## Sc2Pt3Si2 (space group Pbam)
revTPSS results
calculated VBM–CBM gap: 0.00 eV

## GeS2 (space group Fd-3m), (221) surface
DFT-r2SCAN results
specific surface energy: 0.21 J/m2

## CaZn2CoTe4 (space group P3m1)
DFT-r2SCAN results
calculated VBM–CBM gap: 0.00 eV

## PdGaS3 (space group C2/m, monoclinic)
r2SCAN+rVV10 results
volume per atom: 22.0 Å3/atom

## CuSiO3 (space group P-1)
r2SCAN+U results
remark: the magnetic order is undecided
largest site-resolved magnetic moment: 0.75 μ_B
J_s: 0.00 T
min(E_non-FM) − E_FM: -1 meV per magnetic atom

## Ag2CdAt4 (space group I-42m, tetragonal)
r2SCAN+rVV10 results
volume per atom: 39.3 Å3/atom

## Al3SbO6 (space group P-3, trigonal)
r2SCAN+rVV10 results
D_calc: 4.45 g cm⁻³
ΔE vs. competing phases: 15 meV per atom
atomization energy per atom: 5.99 eV per atom

## NiGaSbS4 (space group R-3m, rhombohedral)
r2SCAN+rVV10 results
D_calc: 4.42 g cm⁻³
ΔE vs. competing phases: 53 meV per atom
atomization energy per atom: 3.80 eV per atom

## Na3SrCrW2ReO12 (space group P1)
r2SCAN+U results
formation enthalpy: -2.32 eV per atom

## Mn3IrC (space group Pm-3m, cubic)
DFT-r2SCAN results
net magnetization: 0.00 Bohr magnetons per atom

## V2MoIn (space group Fm-3m)
DFT-r2SCAN results
shear modulus of elasticity: 65 GPa
Young modulus: 170 GPa

## MgAl2(CN2)4 (space group R-3m, rhombohedral)
a fit to the RPA's screening (on r2SCAN's bands) results
range-separation parameter of the model dielectric function: 1.37 Å⁻¹

## SrMo2O4 (space group P4/mmm, tetragonal)
DFT-r2SCAN results
volume per atom: 12.4 Å3/atom

## In2Ge3O2 (space group P-421m, tetragonal)
DFT-r2SCAN results
net magnetization: 0.00 Bohr magnetons per atom

## Sr2MgP2 (space group Cmc21, orthorhombic), (150) slab
r2SCAN+rVV10 results
specific surface energy: 0.94 J/m2

## Li4NiCuN2 (space group P-3m1, trigonal)
a learned potential, on a structure that the potential relaxed and DFT didn't results
V_MLIP (MLIP-relaxed geometry, not DFT-relaxed): 10.66 Å3/atom
energy of formation ΔE_f from a machine-learned interatomic potential at the geometry optimized with that potential rather than DFT: -0.315 eV per atom
MLIP energy above competing phases (MLIP-relaxed structure, no DFT relaxation): 42 meV per atom

## Zn3BN3 (space group P3, trigonal)
DFT-r2SCAN results
calculated minimum direct energy gap: 1.36 eV

## Ti2O3 (titanium(III) oxide) (space group C2, monoclinic)
r2SCAN+U results
volume per atom: 10.8 Å3/atom
lab value: Ti2O3 (R-3c): volume = 10.44 Å³/atom (diffraction)

## Tc7Al (space group P-6m2, hexagonal), non-spin-polarized
DFT-r2SCAN results
calculated VBM–CBM gap: 0.00 eV

## Pt2ScInTe5 (space group P-3m1, trigonal)
r2SCAN+rVV10 results
net magnetization: 0.00 Bohr magnetons per atom

## CrF4 (chromium tetrafluoride) (space group C2/c, monoclinic)
r2SCAN+U+rVV10 results
volume per atom: 11.7 Å3/atom
lab value: volume = 12.42 Å³/atom (diffraction)

## Mg2Sc3TiS8 (space group R-3m, rhombohedral)
DFT-HSE06 results
remark: the magnetic order is undecided
largest site-resolved magnetic moment: 0.81 μ_B
J_s: 0.04 T
min(E_non-FM) − E_FM: -1 meV per magnetic atom

## VGaSi2 (space group C2, monoclinic)
DFT-r2SCAN results
remark: the magnetic order is undecided
largest site-resolved magnetic moment: 0.20 μ_B
J_s: 0.03 T
Fermi-level spin polarization magnitude: 15 %
min(E_non-FM) − E_FM: 0.0 meV per magnetic atom

## Ag2ZnSnS3 (space group Ima2)
r2SCAN+rVV10 results
volume per atom: 21.0 Å3/atom